DFT results

Formula	Space group	System	Functional	Remark	Result	experimental value
cubic CaPb3	Pm-3m	-	PBEsol	doubtful	density of states within about 0.4 eV of the Fermi energy 0.480 states/eV per atom	-
face-centered cubic Pd	-	-	GFN1-xTB (tight binding)	-	V/N 15.8 Å³/atom	volume 14.71 Å³/atom (diffraction)
bcc K	-	under 6 GPa pressure	r²SCAN+rVV10	-	V/N 41.9 Å³/atom	K (Im-3m) at ambient pressure: volume 75.62 Å³/atom (diffraction)
cubic Na4HCl3	Pm-3m	-	PBEsol	-	V/N 20.8 Å³/atom	-
B2 MgAu	Pm-3m	-	PET-OMat-S (machine-learned potential)	-	Voigt–Reuss–Hill shear modulus 32.49 GPa; polycrystalline Young's modulus (Hill) 85.94 GPa; C11 104.8 GPa; C12 68.62 GPa; C44 48.05 GPa; Poisson's ratio (Hill) 0.323	-
zinc-blende AlAs	F-43m	under biaxial strain of -0.75% in the (110) plane	HSE03	-	theoretical lowest direct band-gap energy E_dir 2.720 eV	unstrained AlAs (zincblende, F-43m): smallest direct gap 3.0 eV
hexagonal HfWAlC	P-6m2	-	PET-OMAD-S (machine-learned potential)	-	V/N 14.4 Å³/atom	-
LaAlO3	P-6m2	-	PBEsol	-	softest optical mode frequency at q = 0 (negative if unstable) 119.9 cm⁻¹	-